We ran LDA on Zn4HgTe5 (P3m1, No. 156) and found that its mean atomic volume is 28.6 A^3/atom. We ran r2SCAN on CuCd2Ti6 (Fmmm, No. 69) (+2.25% uniaxial strain along [010], other dimensions held) and found that its density of states within about 0.2 eV of the Fermi energy is 0.766 states/eV per atom. When Al2InN3 (P3m1, No. 156) is calculated with PBEsol+D3(BJ), the mean atomic volume is 12.0 A^3/atom. We ran PBEsol on MoPt2-type Ni2Cr and found that its bulk modulus B0 is 259 GPa. When Cu2Co3Ge (Cmmm, No. 65) is calculated with PBEsol (remark: without LO-TO splitting), the ω_max(Γ) is 291 cm^-1. When BiSb3P4Se4 (P1, No. 1) is calculated with M06-SX, the calculated Eg^dir is 1.760 eV. We ran optB88-vdW on FeSi-type RuGe and found that its heat of formation is -0.11 eV atom⁻¹. When InZnHf (P63/mmc, No. 194) is calculated with HSE06, the calculated E_gap is 0.00 eV. When InCu2Au3 (P-6m2, No. 187) is calculated with PET-OMat-S (machine-learned potential), the bulk modulus B0 is 105 GPa. When Bi4O7 (P-1, No. 2) (-1.5% biaxial strain in the (100) plane) is calculated with r2SCAN, the calculated E_gap is 1.48 eV. When unstrained Bi4O7 (P-1) is measured, the band gap is 1.82 eV (powder, UV-vis diffuse reflectance). When Co3Fe2Ge (P-3m1, No. 164) (-1% uniaxial strain along [0001]) is calculated with r2SCAN (remark: without LO-TO splitting), the ω_max(Γ) is 281 cm^-1. We ran PBEsol on TaCo2Si2 (I4/mmm, No. 139) and found that its heat of formation is -0.57 eV atom⁻¹. When Mo2NbTa (C2/m, No. 12) is calculated with HSE06, the minimum optical phonon frequency ω_min at the Γ point (imaginary modes negative) is 148.8 cm^-1. When Zn2Co2Ge (P-3m1, No. 164) is calculated with PBEsol, the density of states within about 0.2 eV of the Fermi energy is 0.615 states/eV per atom. We ran PBEsol on AlIn2ScN4 (I-4, No. 82) and found that its electron effective mass m* is 0.32 m_0. When Cu2AlGaSTe3 (P1) is calculated with r2SCAN, the mean nearest-neighbour (NN) distance of gallium for a coordination number of 4 is 2.563 Å.